First-principles data

According to revPBE, a F_i[0] center in In4AsN3 [P-43m] (32-atom cell, chemical potentials of the pure elements) (remark: doubtful: it includes the strain energy of another functional's geometry) has a ΔEf of -1.60 eV.
At the r²SCAN+rVV10 level, a FeCoNi(11-20) slab [P3m1] (slab thickness = 6.3 Å) shows a magnetic moment per atom of 1.87 μ_B/atom.
According to PBEsol, a (10-10) film of TaN (about 8 Å thick, with Ru for the outermost Ta) has a calculated energy gap of 0.00 eV.
At the PBE+D3(BJ) level, SbVSe4 [P2/m] shows a magnetic moment per atom of 0.09 μ_B/atom.
According to r²SCAN, a neutral N vacancy in AlGaN2 [R-3m] (52-atom cell) has a mean outward displacement of first-shell atoms from the defect site of 0.025 Å and a maximum displacement of a host atom from its unrelaxed position of 0.103 Å.
According to PET-OMat-S (machine-learned potential), In [I4/mmm] has a mean atomic volume of 27.5 Å3/atom. Experiment gives In (I4/mmm) a volume of 25.49 Å³/atom (diffraction).
According to PBE, a h-BN-type MgO(11-20) slab (slab thickness = 5.2 Å) has a VBM depth below vacuum of 5.33 eV. When MgO (Fm-3m) is measured, the ionisation energy is 6.7 eV (MIES).
According to PBE+D3(BJ), In substituting for Mo (next to 6 Se) in MoSSe [P-6m2] (1 in 8) has a lattice constant a of 3.222 Å, a c of 12.59 Å, a mean distance between the dopant and its 6 nearest neighbours of 2.710 Å and a change in cell volume per atom of 2.318 %.
According to PBEsol, a CaPd2As2(100) slab [I4/mmm] (slab thickness = 8.6 Å) (remark: doubtful) has a near-Fermi-level density of states (DOS, window half-width ≈ 0.2 eV) of 0.451 states/eV per atom.
According to PBE, a SrZrO3(001) slab [Pnma] (slab thickness = 5.8 Å) has a CBM depth below vacuum of 1.36 eV.
At the LDA level, an As_P[0] center (site 3 of 3) in In4Ga2P3As3 [P1] (24-atom cell, chemical potentials of the pure elements) (remark: doubtful: it includes the strain energy of another functional's geometry) shows a ΔEf of -0.10 eV.
According to HSE06@PBE, a corundum-type In2O3(0001) slab [R-3c] (slab thickness = 9.8 Å) has a CBM depth below vacuum of 4.98 eV. Experimentally, In2O3 (Ia-3) has an electron affinity of 4.5 eV.
According to PBE+D3(BJ), NbW3S3Se5 [Pm] has a lattice constant a of 5.661 Å, a b-axis lattice constant of 3.270 Å, a c of 12.47 Å, a density ρ of 8.169 g/cc, an average nearest-neighbor distance ⟨dNN⟩ of 2.464 Å and a lattice angle β of the conventional cell of 90.55 deg.
According to PBE+D3(BJ), a Va_Br[0] center (next to 1 Ge) in Cs2Ge2Br3I3 [Cm] (30-atom simulation cell) has a calculated widest band gap in the vicinity of the Fermi level of 0.402 eV and a calculated HOMO-LUMO energy gap ΔEHL of 0.000 eV.
At the PBEsol level, a β-Si3N4(0001) slab (slab thickness = 7.3 Å) shows a CBM depth below vacuum of 3.93 eV. In experiments on Si3N4 (amorphous), the electron affinity is 2.1 eV.
At the PBE level, a SiGe3(11-20) slab [R3m] (6.0 Å thick hydrogen-passivated film) shows a calculated minimum direct band gap of 1.496 eV.
At the PBEsol level, a Ta2W(100) slab [Fmmm] (slab thickness = 6.4 Å) shows a work function of 4.04 eV.
At the PBEsol level, a F_i[0] center in NbWTi2O8 [Cm] (36-atom cell, chemical potentials of the pure elements) shows a ΔEf of -1.55 eV.
At the PBE+D3(BJ) level, MoPI [P63mc] shows a lattice constant a of 3.335 Å, a c of 12.39 Å, a density ρ of 7.067 g/cc, an average nearest-neighbor distance ⟨dNN⟩ of 2.548 Å and an average interlayer distance d of 6.193 Å.
According to rigid-ion Morse (force field), GeSi3O8 [C2/m] has a mean atomic volume of 8.6 Å3/atom.
According to PET-OMat-S (machine-learned potential), a nanosheet of BiBr3 [C2/m] (layer count 1) (remark: doubtful: it includes the strain energy of another functional's geometry) has a formation enthalpy of -0.92 eV/atom.
At the SevenNet-l3i5+D3(BJ) (machine-learned potential) level, In3GaSe3S [Cm] shows a minimum optical phonon frequency ω_min at the Γ point (imaginary modes negative) of 31.47 1/cm.
According to PBE+D3(BJ), Hf2Se3S [P-3m1] has an electron band mass of 0.39 m_e.
At the PET-MAD-S 1.6 (machine-learned potential) level, Mg2TeSe [P-4m2] shows a mean atomic volume of 29.9 Å3/atom.